{"formula": "GaNbTe", "sg": "P4/nmm", "xc": "DFT-r2SCAN", "formation energy per atom [eV/atom]": -0.40}
{"formula": "Si(001) + 1 P + 1 H (structure 467908)", "xc": "DFT-r2SCAN", "E − E_start [eV]": -2.39}
{"formula": "TlScF6", "sg": "R-3", "xc": "DFT-HSE06", "calculated direct gap E_g^dir [eV]": 6.23}
{"formula": "LaNi2Th2N5", "sg": "Immm", "case": "neutral vacant N site, in the nitrogen-rich limit", "xc": "DFT-r2SCAN", "defect formation enthalpy ΔH_f [eV]": 0.34}
{"formula": "negatively charged NV center in diamond with back-site silicon, a strain of (+1.2%, +1.2%, 0%) and isotopic abundances of 3% ¹³C and 6% ²⁹Si", "xc": "PBE (216 sites) and PyCCE", "C-13 Fermi contact constant A_FC at C1 [MHz]": 121, "expected number of nuclear memories per defect": 1.08, "FID time T2* [µs]": 0.471, "spin-echo coherence time [ms]": 0.340}
{"formula": "layer of AlSb on −1%-strained GaSb, starting with the cation plane", "xc": "DFT-PBEsol", "magnitude of ε_barrier [%]": 1.74}
{"formula": "Ra5Cl2F8", "sg": "R3m", "xc": "DFT-r2SCAN", "theoretical density [g/cm3]": 6.71, "cohesive energy [eV/atom]": 4.90}
{"formula": "TaO(PO4)", "sg": "P4/nmm", "case": "ion: Mn4+", "xc": "r²SCAN+U, scaled to measurement", "Mn⁴⁺ R-line energy (r²SCAN+U) [eV]": 1.64}
{"formula": "ordered PdIn0.5Al0.5", "sg": "P21", "xc": "DFT (LDA)", "formation energy per atom [eV/atom]": -0.73}
{"formula": "cadmium orthosilicate (Cd2SiO4)", "sg": "Fddd", "xc": "DFT-HSE06", "calculated electronic band gap [eV]": 3.25}
{"formula": "perovskite KMgF3", "sg": "Pm-3m", "xc": "DFT (LDA)", "mean atomic volume [Å³/atom]": 11.9, "experiment": "volume 12.67 Å³/atom (diffraction)"}
{"formula": "BeGa2Se4", "sg": "I-4", "xc": "HSE06+D3", "calculated direct gap E_g^dir [eV]": 2.96, "theoretical density [g/cm3]": 5.17, "formation energy ΔE_cp relative to the most competing phases [meV/atom]": -13}